First-principles data

Compound, Space group, Case, expt., Functional, Remark, Result
Pb5S2Se3, R-3m, -, -, r2SCAN, -, lowest ω_opt(Γ) (< 0 if imaginary) 22.48 cm^-1
Sr3SSe2, P-3m1, -, -, r2SCAN, -, atomic volume 30 Å^3/atom
Ge2AsP, I41md, -, -, SevenNet-0 (machine-learned potential), -, formation energy from the elements 0.0 eV/atom
In2Al4P3Sb3, P3m1, -, -, MACE-MPA-0 (machine-learned potential), -, atomic volume 27 Å^3/atom
Ba2Nb2O7, C2/m, -, -, PET-OMAD-S (machine-learned potential), without LO-TO splitting, highest-frequency Γ mode without LO–TO splitting 870 cm^-1
Cd4BiTeSBr, I-4m2, -, -, r2SCAN+SOC, -, formation energy from the elements -0.4 eV/atom
Cu2InAlS4, I-42m, -1.5% uniaxial strain along [001], -, HSE06, -, atomic volume 20 Å^3/atom
Be3MgS3Se, P3m1, -, -, MGGAC, -, average electron effective mass 0.53 m0
Sr2AlNbO6, Fm-3m, -, a = 7.786 Å (experimental cell edge), HSE06, -, lattice parameter a 7.772 Å; D_calc 5.533 g/cc; mean NN distance 2.087 Å
Cs2TlCl3, Immm, -1.5% biaxial strain in the (001) plane, -, r2SCAN, -, atomic volume 39 Å^3/atom
TaIrCoAl, R3m, "-3% biaxial strain in the (110) plane, other dimensions held", -, HSE06, -, maximum spin magnetic moment on a single atom 1.759 μB
rutile GeO2, -, "+2% uniaxial strain along [001], other dimensions held", -, r2SCAN, -, mean NN distance 1.903 Å; minimum first-shell distance around O 1.903 Å; distance from oxygen to the furthest atom in its first coordination sphere 1.910 Å
Sn3Pb3Si2, P3m1, -, -, HSE06, -, D(E) averaged from about 0.2 eV below to about 0.2 eV above E_F 0.159 states/eV per atom
TiAuGa2, P4/mmm, -, -, r2SCAN, -, formation energy from the elements -0.4 eV/atom
Al7P3As2Sb2, R3m, -, -, AK13, -, average electron effective mass 0.48 m0
BaPbHf2O6, Cm, -, -, PBEsol, -, formation energy from the elements -2.9 eV/atom
Ti2Nb5, R-3m, -, -, PBEsol, -, lowest ω_opt(Γ) (< 0 if imaginary) 66.44 cm^-1
Po3TeCl4, Cm, -, -, PET-MAD-S 1.6+D3(BJ) (machine-learned potential), -, incompressibility 18 GPa
TiTa3Si2, Fmm2, +0.5% biaxial strain in the (001) plane, -, PBEsol, -, D(E) averaged from about 0.2 eV below to about 0.2 eV above E_F 0.614 states/eV per atom; E(ε) − E(0) 1.040 meV atom⁻¹; direction-averaged in-plane stress σ_ip (positive for tension) 2.045 GPa
C49 TiSi2, Cmcm, +4.5% uniaxial strain along [001], -, PET-OMat-S (machine-learned potential), -, lowest ω_opt(Γ) (< 0 if imaginary) 175.6 cm^-1
In5PN2Sb2, C2/m, -, -, r2SCAN, doubtful: it relaxed to a cell whose proportions differ from the given one's by over 8%, formation energy from the elements 0.2 eV/atom
La3YO4F4, I4mm, -, -, HSE06+BSE, doubtful, exciton binding energy (lowest direct state) 1.131 eV; energy of the first bright exciton 5.180 eV; index of refraction n at a wavelength of 589 nm accounting for electron-hole attraction 1.908
InAl4As3Sb2, Imm2, -, -, PET-OMAD-S (machine-learned potential), -, VRH shear modulus G 29.02 GPa; Young's modulus (Voigt–Reuss–Hill average) 74.29 GPa; Poisson's ratio from the Hill-averaged bulk and shear moduli 0.280; Vickers hardness (empirical model) 4.382 GPa; isotropic aggregate V_P 4.667 km s⁻¹; v_t (polycrystal) 2.580 km s⁻¹
Li2CaMgCl6, R3, -, -, r2SCAN, -, harmonic mean of the directional hole effective masses 1.292 m0